According to PET-OMat-S (machine-learned potential), NiAs-type BaO [P63/mmc] (-1.2% uniaxial strain along [1-100]) has a volume per atom of 21 Å³/atom.

According to GGA-PBEsol, MnVCo₆Ga₄ [C2/m] has a volume per atom of 11 Å³/atom.

According to AM05, MgSc₂Pd₃ [P4/mmm] has a volume per atom of 17 Å³/atom.

According to PET-OMat-S (machine-learned potential), MoAu₃ [Pmmn] has a volume per atom of 17 Å³/atom.

At the WC level, Ti₂MoRu [Fm3̄m] shows a volume per atom of 15 Å³/atom.

According to PET-MAD-S 1.6 (machine-learned potential), CoSb2-type RhP₂ (remark: doubtful: it relaxed to a cell whose proportions differ from the given one's by over 8%) has a volume per atom of 15 Å³/atom.

According to DFT-LDA, KHBr₂ [I4/mcm] has a volume per atom of 24 Å³/atom.

At the HSE06 hybrid DFT level, Si₅C [P3m1] (under biaxial strain of +0.8% in the (0001) plane) shows a volume per atom of 17 Å³/atom.

Experiment gives unstrained K2S2O5 (P21/m) a volume of 17.50 Å³/atom (diffraction). At the HSE06 hybrid DFT level, K₂S₂O₅ [P2₁/m] (under biaxial strain of -0.75% in the (001) plane) shows a volume per atom of 18 Å³/atom.

According to BEEF-vdW, Rb₂MoF₄Br₂ [I4/mmm] has a volume per atom of 26 Å³/atom.

According to HSE06 hybrid DFT, GeSnO3 [R-3] has a volume per atom of 17 Å³/atom.

At the MACE-MPA-0+D3(BJ) (machine-learned potential) level, ordered K₁.₅Na₀.₅Se₂O₅ [Pm] shows a volume per atom of 19 Å³/atom.

At the r2SCAN meta-GGA level, Na2SnZrTe4 [P2/m] shows a volume per atom of 31 Å³/atom.

At the r2SCAN meta-GGA level, PbSnSSe [R3m] (under biaxial strain of +1.6% in the (0001) plane) shows a volume per atom of 27 Å³/atom.

According to GGA-PBEsol, Cr₄PdGaS₈ [F4̄3m] has a volume per atom of 17 Å³/atom.

According to HSE06 hybrid DFT, Ni₅Au [P4/mmm] (remark: doubtful) has a volume per atom of 12 Å³/atom.

According to HSE12s+SOC, Sr₂Au₃Si [Pmm2] has a volume per atom of 25 Å³/atom.

According to PET-OMAD-S (machine-learned potential), MgBe2S3 [Cc] has a volume per atom of 17 Å³/atom.

At the rev-vdW-DF2 level, BaSn₂N₂ [R3̄m] shows a volume per atom of 20 Å³/atom.

According to r2SCAN meta-GGA, MgCdZn3Se5 [Imm2] has a volume per atom of 25 Å³/atom.

According to GGA-PBEsol, LaCuGe2 [R-3m] has a volume per atom of 20 Å³/atom.

According to HSE06 hybrid DFT, MgPtO₃ [Cmcm] has a volume per atom of 10 Å³/atom.

According to r2SCAN meta-GGA, InGaP2 [Cmmm] (at 1.5 GPa) has a volume per atom of 24 Å³/atom.

According to MS2, CsScGeBr₆ [P312] (1 GPa) has a volume per atom of 37 Å³/atom.

According to r2SCAN meta-GGA, Nb₂Ta [C2/m] (uniaxial strain ∥ [100]: +0.5%) has a volume per atom of 18 Å³/atom.

At the DFT-LDA level, YScO4 [Cm] (-1% biaxial strain in the (010) plane) shows a volume per atom of 11 Å³/atom.

At the GAM level, Ba₃Sr₂SnS₆ [C2] shows a volume per atom of 31 Å³/atom.

According to SevenNet-0+D3(BJ) (machine-learned potential), ZnTiO3 [Cmc21] (+1.5% uniaxial strain along [010]) has a volume per atom of 11 Å³/atom.

When TiHg (P4/mmm) is measured, the volume is 18.29 Å³/atom (diffraction). According to HISS, TiHg [P4/nmm] has a volume per atom of 19 Å³/atom.

According to GGA-PBEsol, HfScCu [I4mm] has a volume per atom of 18 Å³/atom.

According to SevenNet-0 (machine-learned potential), LiCa₄Al₃N₆ [Im3̄m] has a volume per atom of 16 Å³/atom.

According to PET-MAD-S 1.6 (machine-learned potential), Fr₂NbSeI₅ [I4mm] has a volume per atom of 43 Å³/atom.